Crystal & Symmetry & measured & Theory & Formation energy [eV/atom] \\
\hline
CeLi2P2 & P-3m1, No. 164 & - & r2SCAN & -1.15 \\
LiAuS2 & P42/mmc & - & r2SCAN & -0.58 \\
CuLi5O3 & Imm2, No. 44 & - & r²SCANh & -1.64 \\
bismuth trioxide & Cm, No. 8 & Bi2O3 (monoclinic, P21/c): formation enthalpy = -574 kJ/mol (298 K) & r²SCAN+rVV10 & -1.19 \\
Fe3K4O8Ru & P-4, No. 81 & - & r2SCAN & -1.58 \\
GeLi2MgSe4 & I-42m, No. 121 & - & HSEsol & -1.02 \\
Co7Ge & Im-3m & - & r2SCAN & -0.01 \\
wurtzite GaP & P63mc & GaP (F-43m): formation enthalpy = -103.2 kJ/mol, or -0.5348 eV/atom (298 K, tin solution calorimetry) & r2SCAN & -0.52 \\
K2NiF4-type F4MgRb2 & - & - & PBE0 & -3.22 \\
Br6CaSr2 & Pbcn, No. 60 & - & r²SCAN+rVV10 & -2.35 \\
KAu2Zn3 & P6/mmm & - & r2SCAN & -0.23 \\
AcCe3F8Te2 & P-6m2, No. 187 & - & r²SCAN+U & -3.88 \\
Br6SnSr5 & C2/m, No. 12 & - & r²SCAN+rVV10 & -1.96 \\
KLiSiF6 & P312 & - & r²SCANh & -3.43 \\
CsB3O5 & Fdd2 & - & r2SCAN & -2.56 \\
RbNi2AlO6 & P-31m & - & r²SCAN+rVV10 & -1.78 \\
boric oxide & Ccc2, No. 37 & B2O3 (hexagonal, P3121): formation enthalpy = -1273.5 kJ/mol (298 K) & r2SCAN & -2.50 \\
RuSSn & P21/c, No. 14 & - & r²SCAN+rVV10 & -0.39 \\
LiNOSi & Pna21, No. 33 & - & r2SCAN & -1.95 \\
GeSrTc & P4/nmm, No. 129 & - & r2SCAN & -0.31 \\
C6H6NBr3 & P21/m, No. 11 & - & r²SCAN+D4 & -0.10 \\
AuMn2 & I4/mmm, No. 139 & - & PBE & -0.04 \\
Rb3Ca2MgBi3 & Cmme & - & r²SCAN+rVV10 & -0.79 \\
Ag2GeTe4Zn & I-4, No. 82 & - & r²SCAN+rVV10 & -0.18 \\